Simulation summary

compound	symmetry	case	functional	remark	result	experimental value
ScGaN2	R-3m	-	HSE03	-	calculated bandgap 2.45 eV	-
ordered LiCl0.75Br0.25	R-3m	-	DFT (PBE)	-	unit-cell edge length a 3.713 Å; lattice constant c 36.34 Å; theoretical density 2.456 g/cm3; mean distance to the closest neighbouring atom 2.611 Å; shortest bond length from Li to its first coordination sphere 2.596 Å; longest Li–neighbour distance in the first coordination sphere 2.694 Å	-
ordered CdS0.2Se0.4Te0.4	Imm2	-	PET-MAD-S 1.6 (machine-learned potential)	-	ΔEf -0.55 eV per atom	-
Ba3ZrTi2O9 (barium zirconium titanium oxide)	P4mm	+1% uniaxial strain along [001]	DFT (r2SCAN)	doubtful	shortest bond length from O to its first coordination sphere 1.863 Å; longest O–neighbour distance in the first coordination sphere 2.124 Å	-
Ta3WC4	P-1	C2/m order with 42% unlike pairs	r2SCAN+rVV10	doubtful: it includes the strain energy of another functional's geometry	total energy with respect to the C2/m configuration with 46% unlike-atom pairs 6.018 meV per atom	-
21R-SiC	R3m	-0.8% biaxial strain in the (10-10) plane	DFT (PBEsol)	-	harmonic average of the effective mass of holes over crystal directions 0.639 m0; strain energy Es 2.329 meV per atom; mean biaxial stress (tension positive) -4.491 GPa	unstrained SiC (α, P63mc): hole mass = 1 m_e (weighted average)
GeSi4C	P3m1	-2% biaxial strain in the (0001) plane	GFN1-xTB (tight binding)	-	N(E) within ~0.2 eV of EF 0.108 states/eV per atom; strain energy Es 8.499 meV per atom; mean biaxial stress (tension positive) -3.609 GPa	-
In2BSb3	Imm2	-	PET-OMat-S (machine-learned potential)	-	lowest zone-center optical phonon frequency (negative if imaginary) 41.23 cm^-1	-
wurtzite GaP	P6_3mc	-	GFN1-xTB (tight binding)	-	arithmetic mean of the Voigt and Reuss shear moduli 39.14 GPa; E_Hill 98.77 GPa; E − E(Pa-3) -162.0 meV per atom; Poisson's ratio (Hill) 0.262; empirically predicted hardness HV 5.910 GPa; polycrystalline P-wave velocity 5.717 km/s	GaP (F-43m): shear modulus = 56.5 GPa, Young's modulus = 140 GPa, Poisson's ratio = 0.31 (single crystal), longitudinal speed of sound = 6.33 km/s; GaP (zincblende, F-43m): Knoop hardness = 9.45 GPa
ordered Ba0.5Ca0.5PbO3	P4/mmm	-	DFT (r2SCAN)	doubtful	N(E) within ~0.2 eV of EF 0.070 states/eV per atom	-
BiSe (bismuth selenide)	P2_1/c	-	r2SCAN+D4	-	N(E) within ~0.2 eV of EF 0.359 states/eV per atom	-
CsSnF3	Pm-3m	-	DFT (PBE)	-	average electron effective mass 0.34 m0	-
olivine-type MgAl2S4	-	+2.25% biaxial strain in the (010) plane	DFT (PBEsol)	-	unit-cell edge length a 12.76 Å; b 7.092 Å; lattice constant c 6.042 Å; theoretical density 2.509 g/cm3; mean distance to the closest neighbouring atom 2.333 Å; shortest bond length from S to its first coordination sphere 2.249 Å	MgAl2S4 (Pnma): a = 12.511, b = 7.22, c = 5.921 Å (diffraction, on the paper's own axes)
intermetallic FeCoNi2	Pmm2	+0.8% biaxial strain in the (010) plane	PET-OMat-S (machine-learned potential)	-	average volume per atom 11.1 Å³/atom	-
intermetallic Ni2PtPd	C2/m	-1% biaxial strain in the (001) plane	WC	-	N(E) within ~0.2 eV of EF 1.464 states/eV per atom; Fermi velocity averaged over the Fermi surface 2.605 10⁵ m/s; spin polarization near EF -69.55 %; largest local spin magnetic moment μ_spin 0.780 μB	-
Co	Fm-3m	-	SevenNet-0 (machine-learned potential)	-	arithmetic mean of the Voigt and Reuss shear moduli 56.43 GPa; E_Hill 146.8 GPa; C11 168.5 GPa; C12 99.44 GPa; C44 78.41 GPa	Young's modulus = 199.7 GPa (β (fcc), 298 K), C11 = 225 GPa (298 K), C12 = 160 GPa (298 K), C44 = 92 GPa (298 K); Co (ε, hcp, P63/mmc): shear modulus = 77.3 GPa
SnSi2O6	C2	-	DFT (PBEsol)	-	calculated bandgap 3.18 eV	-
CrAlBr6 (chromium aluminum bromide)	-	2D sheet	DFT (LDA)	-	conduction band minimum below the vacuum level 5.00 eV	-
Ta3WO8	P2/m	-	DFT (PBE)	-	ΔEf -2.39 eV per atom	-
ordered W0.25Mo0.75S1.5Te0.5	Imm2	+1.5% biaxial strain in the (010) plane	r2SCAN+D3(BJ)	-	average volume per atom 20.5 Å³/atom	-
HfSnS4 (hafnium tin sulfide)	P2/m	+1.5% biaxial strain in the (100) plane	PBE+D3(BJ)	-	lowest zone-center optical phonon frequency (negative if imaginary) 45.19 cm^-1	-
Ag3NbS4 (silver niobium sulfide)	P-43m	-	PET-MAD-S 1.6 (machine-learned potential)	-	average volume per atom 28.2 Å³/atom	-
TaWGe (tantalum tungsten germanide)	P3m1	-	PET-OMAD-S (machine-learned potential)	-	average volume per atom 17.0 Å³/atom	-
InAl6P2Sb5	R3m	-	MACE-MPA-0 (machine-learned potential)	-	ΔEf -0.20 eV per atom	-